Task: estimate the DFT (PBE) result for B2 RuHf in Pm-3m.
Answer: elastic constant C44 76.82 GPa, νH 0.287, polycrystalline longitudinal sound velocity 4.855 km s⁻¹, transverse sound velocity vt of the polycrystalline aggregate 2.654 km s⁻¹ and ΘD (elastic) 342.8 K

Q: What does RPBE give for SrSi in Cmcm?
A: The ΔEf is -0.5 eV per atom.
Measurements on it find a formation enthalpy of -0.5358 eV/atom (powder, 298 K, Knudsen effusion mass spectrometry and weight loss).

Q: What does DFT-LDA give for Ta2Si in P-3m1?
A: The average DOS within approximately ±0.2 eV of the Fermi level is 0.430 states/eV per atom and the ⟨vF⟩ is 4.807 10⁵ m/s.

Task: estimate the DFT (PBEsol) result for ordered Mg₀.₅Zn₀.₅S₀.₅Se₀.₅ in R3m (remark: without LO-TO splitting).
Answer: highest Γ-point phonon frequency 350 cm⁻¹

Task: estimate the DFT (PBE) result for rock salt zirconium(III) nitride (under +2.25% shear between [110] and [001]).
Answer: average DOS within approximately ±0.2 eV of the Fermi level 0.339 states/eV per atom, ⟨vF⟩ 9.892 10⁵ m/s, Drude plasma energy ħω_p averaged over directions 8.627 eV, product of resistivity and electron mean free path, averaged over directions 6.787 10⁻¹⁶ Ω m², strain energy Es 2.332 meV per atom and shearing stress (τ) 2.734 GPa
Experimentally, ZrN (Fm-3m) has a plasma energy of 7.35 eV (film, 295 K, Drude-Lorentz fit to published optical spectra).

Q: What does DFT-LDA give for CdPb₂STe₂ in P-3m1?
A: The wavenumber of the lowest-lying optical phonon at the Brillouin zone centre (negative if imaginary) is 50.31 cm⁻¹.

Q: What does PET-MAD-S 1.6+D3(BJ) (machine-learned potential) give for hexagonal trilithium phosphide?
A: The average volume per atom is 14 Å³ per atom.
When it is measured, the volume is 14.63 Å³/atom (167 K, diffraction).

Q: What does DFT-LDA give for B2 GaRu?
A: The average volume per atom is 13 Å³ per atom.
In experiments on GaRu (Pm-3m), the volume is 13.64 Å³/atom (diffraction).

Q: What does DFT (PBEsol) give for ordered AlAs₀.₅Sb₀.₅ in P-4m2 (biaxially strained by +1.5% in the (001) plane)?
A: The K0 is 58 GPa.

Task: estimate the GW (G0W0@LDA) result for zirconium(IV) oxide in P4₂/nmc (uniaxial [110] strain of +2%).
Answer: calculated direct band gap 5.684 eV
When ZrO2 (tetragonal, P42/nmc) is measured, the smallest direct gap is 5.87 eV (film, nanostructure, 5 nm layers in Al2O3 nanolaminate, Al2O3 absorption subtracted, optical transmission and reflection).

Task: estimate the MS2 result for A15 Zr3Au in Pm-3n.
Answer: average DOS within approximately ±0.2 eV of the Fermi level 1.018 states/eV per atom

Q: What does r2SCAN meta-GGA give for AlNiCoTa in P4mm?
A: The average volume per atom is 13 Å³ per atom.

Task: estimate the revPBE result for AlBNAs in R3m (-2% biaxial strain in the (0001) plane).
Answer: strain energy Es 12.53 meV per atom and mean in-plane normal stress in the tension-positive convention -8.067 GPa

Task: estimate the HSE03 result for boron nitride in P-6m2 (biaxially strained by -1.5% in the (0001) plane).
Answer: calculated energy gap 5.5 eV
When unstrained BN (P-6m2) is measured, the optical gap is 6.04 eV (deep-UV cryogenic micro-photoluminescence of the exciton).

Task: estimate the GW (G0W0@PBE) result for hexagonal trilithium antimonide in P6₃/mmc.
Answer: calculated energy gap 1.1 eV
In the lab, it shows a band gap of 1.0 eV (hexagonal, n-type photocathode).

Q: What does DFT (PBEsol) give for GeS2 in I-42d (on the lattice of GeSe2)?
A: The harmonic mean of the directional hole effective masses is 1.613 m_e.

Q: What does DFT (PBE) give for CuIr in P-6m2?
A: The average DOS within approximately ±0.2 eV of the Fermi level is 1.170 states/eV per atom and the ⟨vF⟩ is 3.016 10⁵ m/s.

Task: estimate the DFT (PBEsol) result for HfRhCoAl in P4mm (on the lattice of TiRhCoAl) (remark: doubtful).
Answer: intraband plasma frequency ωp (E ∥ c) 3.390 eV

Task: estimate the DFT (PBEsol) result for AlGa₂N₃ in I-4m2 ((001) plane strained biaxially by +1%, remaining dimensions unchanged).
Answer: mean nearest-neighbour distance 1.934 Å, shortest center-to-vertex distance in the Al coordination polyhedron 1.911 Å and maximum distance from Al to its first-shell neighbors 1.911 Å

Task: estimate the PET-OMat-S+D3(BJ) (machine-learned potential) result for zinc blende cadmium(II) telluride (uniaxial [111] strain of -1%).
Answer: average volume per atom 35 Å³ per atom
Measurements on unstrained CdTe (F-43m) find a volume of 34.01 Å³/atom (diffraction).

Q: What does vdW-DF-cx give for AlTi in P63/mmc?
A: The average volume per atom is 17 Å³ per atom.

Task: estimate the DFT (PBEsol) result for CuMo in P4/mmm (at the lattice parameters of AuCu).
Answer: average DOS within approximately ±0.2 eV of the Fermi level 0.662 states/eV per atom, ⟨vF⟩ 5.416 10⁵ m/s, Drude plasma energy ħω_p averaged over directions 6.362 eV, intraband plasma energy for polarisation parallel to the basal plane 7.035 eV, intraband plasma frequency ωp (E ∥ c) 4.740 eV and product of resistivity and electron mean free path, averaged over directions 7.352 10⁻¹⁶ Ω m²

Task: estimate the PET-MAD-S 1.6 (machine-learned potential) result for IrScSi₃ in I4mm.
Answer: Hill shear modulus 36.20 GPa, E_Hill 99.61 GPa, elastic constant C11 152.3 GPa, elastic constant C12 117.1 GPa, elastic constant C13 106.4 GPa and elastic constant C33 269.0 GPa

Q: What does rSCAN give for RuIr in R-3m?
A: The average DOS within approximately ±0.2 eV of the Fermi level is 0.882 states/eV per atom and the ⟨vF⟩ is 7.213 10⁵ m/s.